| compound | space group | case | functional | calculated electronic band gap [eV] | observed |
|---|---|---|---|---|---|
| 3C-silver | - | +2% uniaxial deformation along [110] | WC | 0.0 | unstrained Ag (Fm-3m): band gap = 0 eV (a metal, no gap) |
| La2CaSnO6 | R-3, No. 148 | - | HSE06 | 5.8 | - |
| KLiHgS2 | I-4m2, No. 119 | - | LDA | 0.9 | - |
| KCaBiI6 | P312, No. 149 | biaxial ε∥ = +0.8%, (0001) plane | DD-RSH-CAM | 4.5 | - |
| Ra2ZnF6 | P-3m1, No. 164 | in the unit cell of Ba2ZnF6 | HSE06 | 8.0 | - |
| Rb2CdGeSe4 | I-42m | on the lattice of K2CdGeSe4 | HSE06 | 2.7 | - |
| ordered Sr0.5Ca1.5Ag3Al | R3m, No. 160 | - | PBEsol | 0.0 | - |
| MgZnSe2 | R3m | -3.6% biaxial strain in the (0001) plane, other dimensions held | HSE06 | 3.0 | - |
| YSc2In3Te4S2 | C2, No. 5 | - | HSE06 | 0.9 | - |
| beta-cristobalite silica | I-42d, No. 122 | +3% shear deformation between [110] and [001] | GW (G0W0 from PBEsol) | 8.8 | unstrained SiO2 (quartz, P3121): band gap = 9.0 eV (approximate) |
| lanthana (La2O3) | C2/m, No. 12 | - | PBEsol+SOC | 3.8 | La2O3 (P-3m1): band gap = 5.7 eV |
| RbBiIn2I6 | R3, No. 146 | - | TASK | 2.0 | - |
| Ti2ZnSb3 | P-4m2, No. 115 | - | r2SCAN | 0.0 | - |
| Pd5Ag | P4/mmm | - | HISS | 0.0 | - |
| RbSbTe2 | R3m, No. 160 | - | AK13 | 1.3 | - |
| SnSTe | I2_12_12_1, No. 24 | -2% uniaxial deformation along [100] | HSE06 | 1.8 | - |
| RbAg2YCl6 | R-3, No. 148 | - | PBEsol | 3.1 | - |
| Ti10CdIn | C2/m, No. 12 | - | PBEsol | 0.0 | - |
| ordered In0.75Al0.25P0.625As0.375 | Cm, No. 8 | - | LDA | 0.5 | - |
| β-cadmium diphosphide | - | - | HSE12+SOC | 2.4 | band gap = 2.06 eV (single crystal, 300 K) |
| cadmium stannate (Cd2SnO4) | C2/m, No. 12 | - | PBEsol | 0.5 | - |
| Mg2AuCu | Fm-3m | - | r²SCAN-L | 0.0 | - |
| RbCdBiBr3Cl3 | P1 | - | PBE0+SOC | 4.1 | - |
| AgPbCl3 | Pm, No. 6 | - | WC | 2.5 | - |